{"formula": "CoPdNi2Si2Ge2", "sg": "Pm, #6", "xc": "PET-OMat-S (machine-learned potential)", "Voigt–Reuss–Hill shear modulus [GPa]": 56.41, "Hill-averaged Young's modulus [GPa]": 150.2}
{"formula": "delafossite CuAlO2", "sg": "R-3m, #166", "xc": "SevenNet-0 (machine-learned potential)", "c44 [GPa]": 32.92, "isotropic Poisson ratio (VRH)": 0.312, "v_L (polycrystal) [km/s]": 7.194, "S-wave velocity of the polycrystalline material [km/s]": 3.759, "θ_D from the mean sound velocity [K]": 576.8}
{"formula": "TiHf2S4Se2", "case": "atomically thin sheet", "xc": "PBE", "hole effective mass (harmonic mean over directions) [mₑ]": 0.178}
{"formula": "MgGeO2", "sg": "C2/m", "xc": "rev-vdW-DF2", "average nearest-neighbor distance at the 4-coordinate Mg site [angstrom]": 2.124}
{"formula": "Sn3Ge3N8", "sg": "Pm", "xc": "PBEsol", "volume [A^3/atom]": 14.2}
{"formula": "beta-In2Se3", "sg": "R-3m", "xc": "LDA", "volume [A^3/atom]": 24.0, "experiment": "volume 27.85 Å³/atom (diffraction)"}
{"formula": "AlBN2", "sg": "R3m, #160", "case": "(0001)-plane biaxial strain: -1%", "xc": "WC", "calculated band gap [eV]": 3.03}
{"formula": "TlCoTiO4 (thallium cobalt titanium oxide)", "sg": "Pnma, #62", "xc": "r2SCAN", "net magnetization [μB/atom]": 0.00}
{"formula": "α-quartz SiO2", "sg": "P3221", "case": "-1% uniaxial strain along [11-20]", "xc": "PBEsol", "volume [A^3/atom]": 12.8, "experiment": "unstrained SiO2 (P3221): volume 12.55 Å³/atom (diffraction)"}
{"formula": "Mo2IrCo", "sg": "P3m1", "case": "+1% biaxial strain in the (0001) plane", "xc": "r2SCAN+rVV10", "net magnetization [μB/atom]": 0.34}
{"formula": "GeSi3C6", "sg": "Cm", "case": "-2.4% biaxial strain in the (010) plane", "xc": "PBE+D3", "D(E) averaged from about 0.2 eV below to about 0.2 eV above E_F [states/eV per atom]": 0.077}
{"formula": "RbNaH2O2", "sg": "Pm, #6", "xc": "PBEsol", "formation enthalpy [eV atom⁻¹]": -1.31}
{"formula": "Hg2ZnTe3", "sg": "C2", "xc": "PBE", "m_e* [mₑ]": 0.23}
{"formula": "InGaN2 (indium gallium nitride)", "sg": "P3m1, #156", "case": "under uniaxial strain of -4.5% in the [1-100] direction", "xc": "MACE-MPA-0 (machine-learned potential)", "lowest ω_opt(Γ) (< 0 if imaginary) [cm⁻¹]": 100.6}
{"formula": "K2SnCl6 (potassium tin chloride)", "sg": "Fm-3m, #225", "case": "under 1 GPa pressure", "xc": "GLLB-SC", "m_e* [mₑ]": 0.48}
{"formula": "Li6CS", "sg": "P-6m2, #187", "xc": "SevenNet-l3i5 (machine-learned potential)", "formation enthalpy [eV atom⁻¹]": -0.34}
{"formula": "α-BeCl2", "sg": "Ibam, #72", "case": "(001)-plane biaxial strain: +1.2%", "xc": "r2SCAN+D3(BJ)", "hole effective mass (harmonic mean over directions) [mₑ]": 3.051, "elastic strain energy [meV atom⁻¹]": 0.390, "mean in-plane normal stress in the tension-positive convention [GPa]": 0.226}
{"formula": "YAuTi2O6 (yttrium gold titanium oxide)", "sg": "Pmn21, #31", "xc": "PBEsol", "hole effective mass (harmonic mean over directions) [mₑ]": 2.845}
{"formula": "intermetallic Fe2Co3Pt", "sg": "Cmmm, #65", "case": "uniaxial [001] strain of -3%, laterally clamped", "xc": "PBEsol", "net magnetization [μB/atom]": 1.83}
{"formula": "RbTaO3", "sg": "Pm-3m", "xc": "r2SCAN+D3(BJ)-ATM", "volume [A^3/atom]": 13.1, "experiment": "RbTaO3 (C2/m): volume 16.53 Å³/atom (diffraction)"}
{"formula": "Ti3Hf3Al2C4 (titanium hafnium aluminum carbide)", "sg": "P-3m1, #164", "xc": "PET-OMat-S (machine-learned potential)", "lowest ω_opt(Γ) (< 0 if imaginary) [cm⁻¹]": 47.64}
{"formula": "MgZnSn2O6 (magnesium zinc tin oxide)", "sg": "R3, #146", "case": "(11-20)-plane biaxial strain: +2%", "xc": "PBE", "m_e* [mₑ]": 0.22}
{"formula": "HfO2 (hafnium oxide)", "sg": "P42/nmc, #137", "case": "(001)-plane biaxial strain: +4.5%", "xc": "PBEsol", "m_e* [mₑ]": 0.69}
{"formula": "Hf2Cd", "sg": "I4/mmm", "xc": "rVV10", "D(E) averaged from about 0.2 eV below to about 0.2 eV above E_F [states/eV per atom]": 0.671, "avg. Fermi velocity v_F [10⁵ m/s]": 3.493}
{"formula": "Mn2Fe5PtB4 (manganese iron platinum boride)", "sg": "Pm, #6", "xc": "LDA", "volume [A^3/atom]": 8.8}
{"formula": "CsLiClI", "sg": "R3m, #160", "xc": "PBE", "formation enthalpy [eV atom⁻¹]": -1.58}
{"formula": "intermetallic ZrCuSn2", "sg": "P4/nmm, #129", "xc": "r2SCAN", "remark": "doubtful: it includes the strain energy of another functional's geometry", "formation enthalpy [eV atom⁻¹]": -0.34}
{"formula": "Ba2TiSnO6", "sg": "P4/mmm", "case": "-1% biaxial strain in the (001) plane", "xc": "PBEsol", "out-of-plane strain ε_⊥ for the (001) orientation [%]": 0.681}
{"formula": "MgGeN2", "sg": "P3m1", "xc": "GW (G0W0@PBE)", "calculated band gap [eV]": 0.70, "experiment": "MgGeN2 (Pna21): band gap 4.28 eV (film, optical transmittance)"}
{"formula": "MgO (magnesium oxide)", "sg": "Fm-3m, #225", "xc": "PBE", "bulk modulus K [GPa]": 151, "experiment": "bulk modulus 160 GPa (NaCl-type cubic, powder, 300 K, synchrotron XRD in diamond-anvil cell)"}
{"formula": "TaNb3Se8 (tantalum niobium selenide)", "sg": "P2/m, #10", "xc": "LDA", "formation enthalpy [eV atom⁻¹]": -0.70}
{"formula": "HfCl4 (hafnium chloride)", "sg": "P2/c, #13", "case": "(001)-plane biaxial strain: -1.5%", "xc": "LDA", "elastic strain energy [meV atom⁻¹]": 1.255, "mean in-plane normal stress in the tension-positive convention [GPa]": -0.568}